{"formula": "CuLuSi", "sg": "No. 187", "xc": "r2SCAN", "volume [Å³ per atom]": 17.2, "observed": "CuLuSi (P63/mmc): volume = 17.33 Å³/atom (diffraction)"}
{"formula": "RhCaLi2", "sg": "No. 225", "xc": "r2SCAN, from the optical spectrum", "plasma energy of the free electrons [eV]": 4.52}
{"formula": "CdLa2S4", "sg": "No. 122", "xc": "r2SCAN+rVV10", "lowest optical vibration at Γ [cm⁻¹]": -22, "highest vibration at Γ, with the longitudinal shift [cm⁻¹]": 322}
{"formula": "SrInGe", "sg": "Pnma", "xc": "r2SCAN+rVV10", "density [g/cm³]": 5.62, "energy above competing phases [meV/atom]": 37, "cohesive energy [eV/atom]": 3.46, "states at Fermi level [per eV per atom]": 0.25}